DFT results

[AM05] ordered Hf0.25Zr0.75O2 in C2/m: directional harmonic mean hole mass ⟨1/m_h*⟩⁻¹ = 2.165 m₀
[MS-B86bl] Ag3AsS4 (silver tetrathioarsenate) in Pmn2_1, +2.25% shear strain between [100] and [010]: directional harmonic mean hole mass ⟨1/m_h*⟩⁻¹ = 0.990 m₀
[DFT (r2SCAN)] tetragonal calcium titanium oxide in I4/mcm, +1.5% uniaxial strain along [110], other dimensions held (remark: doubtful): directional harmonic mean hole mass ⟨1/m_h*⟩⁻¹ = 1.948 m₀
[r2SCAN+rVV10] MgSn2I6 in C2/m, on the lattice of MgGe2I6: directional harmonic mean hole mass ⟨1/m_h*⟩⁻¹ = 1.046 m₀
[DFT (r2SCAN)] wurtzite cadmium(II) selenide, +2.25% shear strain between [11-20] and [0001]: directional harmonic mean hole mass ⟨1/m_h*⟩⁻¹ = 0.299 m₀, strain energy per atom = 0.587 meV per atom, shearing stress (τ) = 0.289 GPa; vs expt.: unstrained CdSe (P63mc): hole mass = 0.6 m_e (density-of-states)
[r2SCAN+D3(BJ)] C14H10B2Cl4O4 in P-1 (remark: doubtful): directional harmonic mean hole mass ⟨1/m_h*⟩⁻¹ = 3.690 m₀
[DFT-PBEsol] As5P, sheet, +0.75% biaxial strain in its plane: directional harmonic mean hole mass ⟨1/m_h*⟩⁻¹ = 0.106 m₀, strain energy per atom = 1.046 meV per atom, average in-plane stress (tensile positive) = 0.576 N/m
[DFT-PBEsol] NaCdI3 in R-3, +1% biaxial strain in the (0001) plane (remark: doubtful): directional harmonic mean hole mass ⟨1/m_h*⟩⁻¹ = 1.036 m₀
[DFT-PBEsol] NbVO5 in P4/nmm, -1% uniaxial strain along [001]: directional harmonic mean hole mass ⟨1/m_h*⟩⁻¹ = 2.010 m₀
[PBEsol+D3] CO2 in P42/mnm, at 2 GPa (remark: doubtful): directional harmonic mean hole mass ⟨1/m_h*⟩⁻¹ = 2.373 m₀
[TASK] Pb3MgSe4 in R-3m: directional harmonic mean hole mass ⟨1/m_h*⟩⁻¹ = 0.204 m₀
[DFT-PBEsol] Cs2TeCl4Br2 in I4/mmm: directional harmonic mean hole mass ⟨1/m_h*⟩⁻¹ = 1.460 m₀, G_Hill = 6.17 GPa, polycrystalline Young's modulus (Hill) = 15.57 GPa, C11 = 19.77 GPa, C12 = 5.43 GPa
[TASK] Cu2InGaS4 in I-42m, at 6 GPa: directional harmonic mean hole mass ⟨1/m_h*⟩⁻¹ = 0.472 m₀
[TASK] LiZrPtGa in F-43m (remark: doubtful): directional harmonic mean hole mass ⟨1/m_h*⟩⁻¹ = 0.651 m₀
[r2SCAN+rVV10] alpha-nickel(II) molybdate, +0.8% biaxial strain in the (001) plane: directional harmonic mean hole mass ⟨1/m_h*⟩⁻¹ = 1.536 m₀, largest atomic spin magnetic moment = 1.659 Bohr magnetons, strain energy per atom = 1.040 meV per atom, avg. in-plane stress (+ = tension) = 1.706 GPa; vs expt.: unstrained NiMoO4 (C2/m): ordered moment = 1.62 μB (for Ni, 1.5 K, neutron powder diffraction)
[OFR2] ZnSnAsP in I2_12_12_1, +3.6% uniaxial strain along [100]: directional harmonic mean hole mass ⟨1/m_h*⟩⁻¹ = 0.083 m₀
[DFT-PBEsol] LiCa4TaNb2O12 in I4/mmm (remark: doubtful): directional harmonic mean hole mass ⟨1/m_h*⟩⁻¹ = 1.235 m₀
[WC] V4Co5Sb5 in I-4, -1% biaxial strain in the (100) plane (remark: doubtful): directional harmonic mean hole mass ⟨1/m_h*⟩⁻¹ = 1.635 m₀
[N12] Rb2SnPo2 in Ibam (remark: doubtful): directional harmonic mean hole mass ⟨1/m_h*⟩⁻¹ = 1.160 m₀
[DFT (r2SCAN)] AgBC4PN3 in R3m, +2.4% uniaxial strain along [11-20] (remark: doubtful): directional harmonic mean hole mass ⟨1/m_h*⟩⁻¹ = 2.226 m₀
[MS-B86bl] PbMgF4 in Cmcm (remark: doubtful): directional harmonic mean hole mass ⟨1/m_h*⟩⁻¹ = 1.756 m₀
[DFT-PBEsol] KZn2I5 in C2: directional harmonic mean hole mass ⟨1/m_h*⟩⁻¹ = 0.799 m₀
[AM05] Hg2InAlCl4 in Cm (remark: doubtful: it relaxed to a cell whose proportions differ from the given one's by over 8%): directional harmonic mean hole mass ⟨1/m_h*⟩⁻¹ = 0.268 m₀
[HSE06+D3(BJ)] C20H20S2 in P-1, at 2 GPa (remark: doubtful): directional harmonic mean hole mass ⟨1/m_h*⟩⁻¹ = 2.075 m₀